Calculated properties

C7H5KO5S (space group P-1)
functional: r2SCAN+rVV10
average volume per atom: 10.9 Å³/atom
measured: volume 11.54 Å³/atom (293 K, diffraction)

La4PTe3 (space group R-3m)
functional: r2SCAN+rVV10
average volume per atom: 32.1 Å³/atom